Computed values

ordered Ge0.7Sn0.2Si0.1 [Imm2] by DFT-PBEsol => mean atomic volume 25 Å^3/atom
Ta2W2C3N [Fmm2] by MACE-MPA-0 (machine-learned potential) => mean atomic volume 11 Å^3/atom
SrCaPb2O6 [I-42m] by DFT-PBEsol => mean atomic volume 14 Å^3/atom
Ga12Te9Se2S [P31m] by PBE+D3(BJ) => mean atomic volume 28 Å^3/atom
TiRu [R-3m] by PET-OMat-S (machine-learned potential) => mean atomic volume 15 Å^3/atom; vs experiment: TiRu (Pm-3m): volume = 14.47 Å³/atom (diffraction)
cubic Na3SbSe4 [I-43m] by MACE-MPA-0 (machine-learned potential) => mean atomic volume 27 Å^3/atom; vs experiment: volume = 26.38 Å³/atom (diffraction)
wurtzite ZnS by DFT-PBEsol => mean atomic volume 19 Å^3/atom; vs experiment: volume = 19.81 Å³/atom (diffraction)
ordered AlAs0.5P0.5 [P-4m2] by PET-MAD-S 1.6+D3(BJ) (machine-learned potential) => mean atomic volume 21 Å^3/atom
ordered Mg0.25Cd0.75O [Pm] by DFT-PBEsol => mean atomic volume 15 Å^3/atom
Sb2Se3 [Pnma] by MACE-MPA-0+D3(BJ) (machine-learned potential) => mean atomic volume 27 Å^3/atom; vs experiment: volume = 26.92 Å³/atom (diffraction)
Se [Pm-3m] by DFT-PBEsol => mean atomic volume 22 Å^3/atom; vs experiment: Se (P21/c): volume = 28.47 Å³/atom (173 K, diffraction)
alpha-quartz GeO2 [P3121] by rigid-ion Morse (force field) => mean atomic volume 17 Å^3/atom; vs experiment: volume = 13.54 Å³/atom (298 K, diffraction)
ZrInN2 [P4/mmm] by DFT-PBE => mean atomic volume 13 Å^3/atom
pyrite-type PdAs2 by PET-MAD-S 1.6 (machine-learned potential) => mean atomic volume 18 Å^3/atom; vs experiment: volume = 17.81 Å³/atom (diffraction)
GaSb by PBE+D3(BJ) => mean atomic volume 29 Å^3/atom
CaMgSi2O6 [R-3] by DFT (LDA) => mean atomic volume 11 Å^3/atom; vs experiment: CaMgSi2O6 (C2/c): volume = 10.98 Å³/atom (diffraction)